DFT results

Q: What does rVV10 give for niobium tungsten molybdenum selenide (NbWMoSe6) (P3m1, #156)?
A: The bulk modulus is 50 GPa.

In the lab, TiSi2 (Fddd) shows a density of 4.12 g/cm³ (X-ray density). In the lab, TiSi2 (P6422) shows a = 4.71, c = 6.53 Å (film, convergent-beam electron diffraction with pattern matching).
Q: What does r2SCAN meta-GGA give for C40 titanium disilicide (P6222, #180)?
A: The lattice constant a is 4.705 Å, the lattice constant c is 6.561 Å, the density is 4.120 g/cm³, the mean distance to the nearest neighbour is 2.564 Å, the shortest distance from Ti to its first shell of neighbours is 2.586 Å and the longest distance from Ti to its first shell of neighbours is 2.758 Å.

Task: estimate the DFT (PBEsol) result for ordered CsBaP0.5As0.5 (P4mm, #99).
Answer: hole mass (harmonic mean over directions) 0.965 m_e, shear modulus (Hill average) 5.11 GPa, Young's modulus (Hill average) 13.80 GPa, elastic constant C11 27.03 GPa and elastic constant C12 4.37 GPa

Task: estimate the DFT (PBEsol) result for IrAgNi2Al4 (I4mm) (remark: without LO-TO splitting).
Answer: highest zone-center phonon 341 cm-1